Calculated properties

YAgGa2Al in #119 by PBEsol => lowest Γ-point phonon frequency excluding acoustic modes (imaginary reported as negative) 71.92 cm^-1
GaAl5As5Sb in P3m1 by LDA => E_f -0.40 eV atom⁻¹
Ce3SnO8 in Pm-3m by r²SCAN+rVV10 (remark: doubtful: the cell and its end members may not have kept one structure) => energy relative to the composition-weighted average of CeO2 and SnO2 in their Fm-3m forms 89.24 meV atom⁻¹
ScHf2B6 in P6/mmm by r²SCAN+D3(BJ)-ATM => E_f -1.07 eV atom⁻¹
La3Au in #123 by HSE06 => electronic density of states near the Fermi level (within about 0.2 eV) 1.236 states/eV per atom, Fermi velocity averaged over the Fermi surface 2.916 10⁵ m/s
Nb2WMo3 in Cmm2 by PBEsol => longitudinal wave speed c_L in a polycrystal 5.811 km s⁻¹, polycrystalline shear wave velocity 2.968 km s⁻¹, θ_D from elastic constants 392.5 K
K2ThSnSe2S2 in #10 by PBEsol => VRH shear modulus G 21.21 GPa, VRH-averaged elastic modulus E 53.35 GPa, Γ-point frequency of the computational cell's topmost phonon branch 266.5 cm^-1, energy relative to the composition-weighted average of K2ThSnSe4 and K2ThSnS4 in their P2/m forms 21.12 meV atom⁻¹, ν_H 0.258, longitudinal wave speed c_L in a polycrystal 3.732 km s⁻¹
K2AgSbO4 in #82, -2% biaxial strain parallel to (001) by DD-r²SCANH => calculated E_g^dir 3.857 eV
AlInS3 in #9 by PET-OMat-S+D3(BJ) (machine-learned potential) => E_f -0.86 eV atom⁻¹
VBrCl in #156 by HSE06+D3(BJ) (remark: not the ground state) => C33 33.62 GPa, C44 9.55 GPa, maximum atom-resolved spin moment 2.656 Bohr magnetons, ν_H 0.261
Be4Te3O in P-43m by LDA => volume per atom 16.9 A^3/atom
NaCaLaBr6 in #143, -2.25% biaxial strain parallel to (11-20) by PBEsol => low-frequency dielectric constant 11.6
BaMgPd2In2 in #164 by PBEsol => lowest Γ-point phonon frequency excluding acoustic modes (imaginary reported as negative) 51.33 cm^-1
NiAg4Sn in C2/m by r2SCAN => density ρ 9.898 g/cc, mean nearest-neighbour (NN) spacing 2.702 Å, a-axis length 9.363 Å, unit cell dimension b 4.437 Å, cell parameter along the c axis 5.451 Å, conventional unit-cell parameter β 115.6 degrees
MgCu2SiS4 in #121, +1.5% biaxial strain parallel to (001) by mBEEF => strain energy E_s 2.631 meV atom⁻¹, mean in-plane stress (negative in compression) 1.863 GPa
ScTiFe4 in #216 by AM05+SOC (remark: doubtful) => magnetization M 1.02 μB per atom
YWN3 in Pm, +2.4% biaxial strain in the (001) plane by PBEsol on HSE06 bands+SOC => 300 K electron mobility averaged over x, y and z 77.34 cm²/(V s), mean μ_e in the strained plane at room temperature 100.5 cm²/(V s), out-of-plane component of the electron mobility μ_n under in-plane strain (300 K) 31.06 cm²/(V s), 300 K hole mobility μ_p, avg. over crystal directions 48.99 cm²/(V s), μ_h (strain-plane average, 300 K) 61.96 cm²/(V s), out-of-plane hole mobility at room temperature (normal to the strain plane) 23.04 cm²/(V s)
Sn3Si2 in #44, +0.5% uniaxial deformation along [010] by HSE12s => strain energy E_s 0.221 meV atom⁻¹, longitudinal stress in uniaxial tension (+) or compression (−) 0.503 GPa
LaCu2GeSi in #107 by PBEsol => lowest Γ-point phonon frequency excluding acoustic modes (imaginary reported as negative) 75.28 cm^-1
Mo2GaC in #187 by PBEsol+DMFT => highest long-lived on-site d-electron moment in the paramagnetic (PM) phase 0.106 Bohr magnetons, largest unscreened (instantaneous) d-shell local moment 1.752 Bohr magnetons, effective mass enhancement 1.131
BeZn2Se3 in #156 by r2SCAN => lowest Γ-point phonon frequency excluding acoustic modes (imaginary reported as negative) 52.29 cm^-1, direction-averaged lattice contribution to the thermal conductivity at room temperature 16.93 W/(m K), κ_L (⊥ c, 300 K) 17.68 W/(m K), c-axis phonon thermal conductivity κ_ph at room temperature 15.45 W/(m K), average κ_L at room temperature (isotopically pure) 17.94 W/(m K)
Al2BP2As in #156, -0.5% biaxial strain parallel to (10-10) by r2SCAN (remark: without LO-TO splitting) => highest Γ-point phonon frequency 705 cm^-1
Ti2NbGe2Si4 in #21 by PBEsol => bulk resistivity at room temperature 14.6 μΩ cm
RbLi2F3 in #139 by PBEsol (remark: without LO-TO splitting) => highest Γ-point phonon frequency 461 cm^-1
La2CdSi in #47 by MS-B86bl (remark: doubtful) => Fermi velocity averaged over the Fermi surface 3.020 10⁵ m/s
epsilon-Mn4N, +1% uniaxial deformation along [001] by PBEsol (remark: doubtful) => volume per atom 10.1 A^3/atom [observed: unstrained Mn4N (Pm-3m): volume = 11.57 Å³/atom (diffraction)]
ScPtNiCu in #47 by HSE03 => electronic density of states near the Fermi level (within about 0.2 eV) 0.210 states/eV per atom, Fermi velocity averaged over the Fermi surface 4.762 10⁵ m/s
KTlPb2Cl6 in R3 by HSE06 => calculated E_g^dir 3.839 eV
Zr3V2NbN6 in #156 by MACE-MPA-0 (machine-learned potential) => incompressibility 241 GPa
ilmenite-type CaSnO3, -3% uniaxial deformation along [11-20] by r2SCAN (remark: without LO-TO splitting) => highest Γ-point phonon frequency 633 cm^-1
Pd3Ag2AuO6 in #10 by HSE06 => E_f -0.24 eV atom⁻¹
LaZn2GaGe in Imm2 by HSE06 (remark: doubtful: it includes the strain energy of another functional's geometry) => E_f -0.52 eV atom⁻¹